r2SCAN+D3(BJ) predicts that AlAs₄GaIn₂ (Cm, No. 8) has a harmonic average of the effective mass of holes over crystal directions of 0.117 m0. SevenNet-l3i5 (machine-learned potential) predicts that K₂NbO₆Ta (Amm2, No. 38) has a formation energy per atom of -2.56 eV/atom. AM05 predicts that Al₂As₂GaP (Cm, No. 8) (+3.6% uniaxial strain along [100]) has a calculated minimum vertical band gap of 1.284 eV. PBEsol gives TaHf2C3 (P-3m1) a single-crystal elastic constant C33 of 540.0 GPa, a single-crystal elastic constant C44 of 233.7 GPa, a Drude plasma energy ħω_p averaged over directions of 5.166 eV, an unscreened plasma energy in the basal plane of 5.182 eV, a Drude plasma frequency for light polarized along c of 5.134 eV and a product of resistivity and electron mean free path, averaged over directions of 13.50 10⁻¹⁶ Ω m². PET-OMat-S (machine-learned potential) predicts that AlBN₂ (C2, No. 5) has a formation energy per atom of -1.12 eV/atom. LDA gives AuCuK₆O₂ (P6̄m2, No. 187) a calculated energy gap of 0.87 eV. RPBE predicts that MgTe (Fm-3m) (started as rocksalt) (remark: doubtful: it includes the strain energy of another functional's geometry) has a relative energy vs. the sphalerite-type polymorph of 76.26 meV per atom. r2SCAN gives Na₂O₄VZn (P6̄m2, No. 187) a total magnetic moment per atom of 0.03 μ_B/atom. PBE gives Li10Ca3Fe2 (P63/mmc) a lattice parameter a of 9.851 angstrom and a unit-cell parameter c of 7.814 angstrom. PBE predicts that O₉TeW₂ (Cmmm, No. 65) (+4.5% shear strain between [100] and [001]) (remark: doubtful) has a harmonic average of the effective mass of holes over crystal directions of 1.698 m0. As measured, GeNa2O4Zn (Pc) has a volume of 13.26 Å³/atom (diffraction). PBEsol gives GeNa₂O₄Zn (Pmm2, No. 25) a volume of 10.5 Å3/atom. In the lab, unstrained FeNaO2 (β, Pna21) shows an ordered moment of 4.2 μB (for Fe, 290 K). AM05 predicts that FeNaO₂ (C2/m, No. 12) (+2% biaxial strain in the (001) plane) has a max. atomic spin moment m_s of 3.636 μB, an energy relative to the unstrained structure of 7.451 meV per atom and a mean biaxial stress (tension positive) of 5.391 GPa. r2SCAN gives OsSb2 (Pnnm) (+2% uniaxial strain along [100], other dimensions held) (remark: without LO-TO splitting) a top zone-centre optical mode of 226 cm-1. PBEsol predicts that GeO₆Si₂ (C222, No. 21) (at 5 GPa) has a calculated minimum vertical band gap of 4.813 eV. MACE-MPA-0 (machine-learned potential) predicts that B₄MnNb (Pmmm, No. 47) has a formation energy per atom of -0.49 eV/atom. PBE gives Al₃O₆Y (R3, No. 146) a m_e* of 0.46 m0. LDA gives Al₃As₂Sb (P3m1, No. 156) a m_e* of 0.08 m0. PBE gives a 2D slab of NbOS (-2.4% biaxial strain in its plane) a density of electronic states g(E) within roughly 0.2 eV on either side of the Fermi level of 1.171 states/eV per atom, an energy relative to the unstrained structure of 21.62 meV per atom and a mean in-plane 2D stress (positive = tensile) of -5.255 N/m. PBEsol predicts that ZrTiO4 (P21) (remark: doubtful) has a harmonic average of the effective mass of holes over crystal directions of 3.366 m0. rev-vdW-DF2 predicts that Cl₄MoN₄Ta₄ (P3m1, No. 156) has a lattice parameter a of 3.144 angstrom, a unit-cell parameter c of 25.40 angstrom, a mass per unit volume of 7.770 g/cm3 and an average distance from each atom to its closest neighbor of 2.221 angstrom. PBEsol predicts that HgMg₃S₂Se₂ (Pmm2, No. 25) (remark: without LO-TO splitting) has a top zone-centre optical mode of 356 cm-1. PBEsol predicts that In3AlN4 (Cm) has a formation energy per atom of -0.35 eV/atom. r2SCAN+rVV10 gives AlIn₂N₅Sc₂ (R3m, No. 160) a calculated energy gap of 1.41 eV. revPBE+D3(BJ) predicts that C₂GeSi (P6̄m2, No. 187) has a volume of 14.0 Å3/atom. LDA predicts that In₂Te₅ (I4/m, No. 87) (remark: without LO-TO splitting) has a top zone-centre optical mode of 192 cm-1. PET-OMat-S (machine-learned potential) gives InPtSn (P4/mmm, No. 123) a formation energy per atom of -0.48 eV/atom. PBEsol gives Ir₂Si (P6₃/mmc, No. 194) a frequency of the lowest Γ-point optical mode (negative values denote imaginary frequencies) of -149.5 cm-1. Measurements on ZrO2 (monoclinic, P21/c) find a smallest direct gap of 5.3 eV (electron energy loss spectroscopy). TPSS gives cubic ZrO2 (Fm-3m) a calculated minimum vertical band gap of 3.923 eV. HSE06@PBE gives a 2D slab of SSeW (remark: doubtful) an EA of 3.01 eV. GFN1-xTB (tight binding) predicts that CuPt-ordered AsGa₂P (R3m, No. 160) has a volume of 23.2 Å3/atom. r2SCAN gives SeTe₅Zn₆ (Cmmm, No. 65) a density of electronic states g(E) within roughly 0.4 eV on either side of the Fermi level of 0.402 states/eV per atom. PBE predicts that Al₃Ga (C2/m, No. 12) (+3% biaxial strain in the (001) plane, other dimensions held) has a calculated energy gap of 0.00 eV.